First-principles data

According to DFT (r2SCAN), C3SSe2Y6 (space group C2/m) (at a pressure of 1.5 GPa) has a lattice constant a of 6.474 Å, a unit-cell parameter b of 11.21 Å, a cell length c of 6.815 Å, a theoretical density of 5.374 g/cm3, an average nearest-neighbor distance of 2.609 Å and a shortest S–neighbor distance in the first coordination shell of 2.847 Å. According to r²SCAN+D3(BJ), Zr2Sn2PtS10 (space group P-3m1) (at 1 GPa) has a lattice constant a of 3.624 Å, a cell length c of 28.09 Å, a theoretical density of 4.863 g/cm3, an average nearest-neighbor distance of 2.523 Å, a shortest Sn–neighbor distance in the first coordination shell of 2.556 Å and a longest center-to-vertex distance in the Sn coordination polyhedron of 2.557 Å. According to DFT (r2SCAN), BaN3W (space group C2/m) has a lattice constant a of 13.84 Å, a unit-cell parameter b of 3.896 Å, a cell length c of 6.498 Å, a theoretical density of 7.145 g/cm3, an average nearest-neighbor distance of 1.912 Å and an angle between the a and c axes of the conventional cell of 105.5 deg. Measurements on InGaZnO4 (amorphous) find a density of 5.9 g/cm³ (film, X-ray reflectivity). According to DFT (r2SCAN), IGZO (space group R3m) (-1% equibiaxial strain in (0001)) has a lattice constant a of 3.286 Å, a cell length c of 26.05 Å, a theoretical density of 6.419 g/cm3, an average nearest-neighbor distance of 1.982 Å, a shortest Zn–neighbor distance in the first coordination shell of 1.972 Å and a longest center-to-vertex distance in the Zn coordination polyhedron of 1.988 Å. At the DFT (r2SCAN) level, Co2CuPt3 (space group P4/mmm) shows a lattice constant a of 2.704 Å, a cell length c of 10.98 Å, a theoretical density of 15.86 g/cm3, an average nearest-neighbor distance of 2.632 Å and an average distance between Pt and its 12 nearest neighbours of 2.666 Å. At the r²SCAN+D3(BJ) level, HfPt2S10Ta2 (space group C2/m) (+1.5% equibiaxial strain in (100)) shows a lattice constant a of 12.93 Å, a unit-cell parameter b of 3.532 Å, a cell length c of 13.46 Å, a theoretical density of 6.765 g/cm3, an average nearest-neighbor distance of 2.417 Å and a shortest Pt–neighbor distance in the first coordination shell of 2.380 Å. At the DFT (r2SCAN) level, ordered ZnS0.6Te0.4 (space group R3m) shows a lattice constant a of 4.023 Å, a cell length c of 49.25 Å, a theoretical density of 4.894 g/cm3 and an average nearest-neighbor distance of 2.409 Å. According to DFT (r2SCAN), YSc3O8 (space group Cm) (-1.6% biaxial strain in the (010) plane) has a lattice constant a of 12.65 Å, a unit-cell parameter b of 3.525 Å, a cell length c of 6.515 Å, a theoretical density of 4.431 g/cm3, an average nearest-neighbor distance of 1.888 Å and a shortest Sc–neighbor distance in the first coordination shell of 2.038 Å. According to DFT (r2SCAN), PtTa4 (space group Fmmm) has a lattice constant a of 3.580 Å, a unit-cell parameter b of 4.387 Å, a cell length c of 22.18 Å, a theoretical density of 17.52 g/cm3, an average nearest-neighbor distance of 2.783 Å and an average distance between Ta and its 14 nearest neighbours of 3.040 Å. At the DFT (r2SCAN) level, Ti3CoIr2Al6 (space group Cmmm) (at 10 GPa) shows a lattice constant a of 4.010 Å, a unit-cell parameter b of 12.02 Å, a cell length c of 6.811 Å, a theoretical density of 7.572 g/cm3, an average nearest-neighbor distance of 2.544 Å and a shortest Ir–neighbor distance in the first coordination shell of 2.481 Å. At the DFT (r2SCAN) level, BaMgSe4Zr (space group P4/nbm) (+1.6% equibiaxial strain in (001)) shows a lattice constant a of 8.412 Å, a cell length c of 6.625 Å, a theoretical density of 4.029 g/cm3, an average nearest-neighbor distance of 2.687 Å, a shortest Mg–neighbor distance in the first coordination shell of 2.625 Å and a longest center-to-vertex distance in the Mg coordination polyhedron of 2.625 Å. In the lab, Mo3Sn (Pm-3n) shows a = 5.09 Å (A15). According to DFT (r2SCAN), A15 Mo3Sn (space group Pm-3n) has a lattice constant a of 5.094 Å, a theoretical density of 10.22 g/cm3, an average nearest-neighbor distance of 2.622 Å, a shortest Sn–neighbor distance in the first coordination shell of 2.847 Å and a longest center-to-vertex distance in the Sn coordination polyhedron of 2.847 Å. At the DFT (r2SCAN) level, ordered Sc0.5Al0.5N (space group P-4m2) (-1% equibiaxial strain in (110)) shows a lattice constant a of 3.267 Å, a cell length c of 4.615 Å, a theoretical density of 3.371 g/cm3, an average nearest-neighbor distance of 1.965 Å, a shortest Sc–neighbor distance in the first coordination shell of 2.078 Å and a longest center-to-vertex distance in the Sc coordination polyhedron of 2.078 Å. In experiments on unstrained Cu2CdSnTe4 (I-42m), a = 6.198, c = 12.256 Å (powder). In experiments on unstrained Cu2CdSnTe4 (tetragonal, I-42m), the density is 6.1318 g/cm³ (calculated from lattice parameters, X-ray diffraction). According to DFT (r2SCAN), Cu2CdSnTe4 (space group I-42m) (+1.6% uniaxial strain along [001]) has a lattice constant a of 6.216 Å, a cell length c of 12.57 Å, a theoretical density of 5.939 g/cm3, an average nearest-neighbor distance of 2.648 Å, a shortest Te–neighbor distance in the first coordination shell of 2.588 Å and a longest center-to-vertex distance in the Te coordination polyhedron of 2.842 Å. According to DFT (r2SCAN), Cd2MgSSe2 (space group P3m1) has a lattice constant a of 3.915 Å, a cell length c of 9.608 Å, a theoretical density of 5.719 g/cm3 and an average nearest-neighbor distance of 2.745 Å. According to hybrid DFT (HSE06), BeHg3S4 (space group I-42m) has a lattice constant a of 5.651 Å, a cell length c of 11.19 Å, a theoretical density of 6.870 g/cm3, an average nearest-neighbor distance of 2.289 Å, a shortest Hg–neighbor distance in the first coordination shell of 2.550 Å and a longest center-to-vertex distance in the Hg coordination polyhedron of 2.577 Å. At the DFT (r2SCAN) level, ordered Cd0.75Hg0.25S0.5Te0.5 (space group P3m1) shows a lattice constant a of 4.397 Å, a cell length c of 14.43 Å, a theoretical density of 5.892 g/cm3 and an average nearest-neighbor distance of 2.629 Å. According to DFT (r2SCAN), Ca2LaS3 (space group P-3m1) has a lattice constant a of 4.053 Å, a cell length c of 10.08 Å, a theoretical density of 3.651 g/cm3 and an average nearest-neighbor distance of 2.865 Å. According to DFT (r2SCAN), MgSiV (space group P4/nmm) (at a pressure of 4 GPa) has a lattice constant a of 3.754 Å, a cell length c of 6.650 Å, a theoretical density of 3.661 g/cm3, an average nearest-neighbor distance of 2.570 Å and an average Si-site bond length (9 nearest neighbors) of 2.625 Å. At the DFT (r2SCAN) level, CaAuSb (space group P63mc) shows a lattice constant a of 4.651 Å, a cell length c of 8.049 Å, a theoretical density of 7.905 g/cm3, an average nearest-neighbor distance of 2.877 Å, a shortest Au–neighbor distance in the first coordination shell of 2.722 Å and a longest center-to-vertex distance in the Au coordination polyhedron of 3.542 Å. At the DFT (r2SCAN) level, B3NP2 (space group Imm2) (+3% uniaxial strain along [010]) shows a lattice constant a of 3.008 Å, a unit-cell parameter b of 9.307 Å, a cell length c of 4.212 Å, a theoretical density of 3.052 g/cm3, an average nearest-neighbor distance of 1.734 Å and a shortest B–neighbor distance in the first coordination shell of 1.605 Å. According to DFT (PBEsol), CaGeTe2 (space group P1) has a lattice constant a of 4.300 Å, a unit-cell parameter b of 4.413 Å, a cell length c of 6.210 Å, a theoretical density of 5.187 g/cm3, an average nearest-neighbor distance of 2.890 Å and an average distance between Ge and its 3 nearest neighbours of 2.844 Å. At the DFT (r2SCAN) level, ordered Sc0.6Ga0.2Al0.2N (space group I4mm) shows a lattice constant a of 3.104 Å, a cell length c of 21.80 Å, a theoretical density of 4.769 g/cm3 and an average nearest-neighbor distance of 2.125 Å. According to DFT (r2SCAN), Pb5Pt6Sn (space group R32) has a lattice constant a of 7.430 Å, a cell length c of 16.54 Å, a theoretical density of 14.65 g/cm3, an average nearest-neighbor distance of 2.771 Å, a shortest Pb–neighbor distance in the first coordination shell of 2.785 Å and a longest center-to-vertex distance in the Pb coordination polyhedron of 2.913 Å.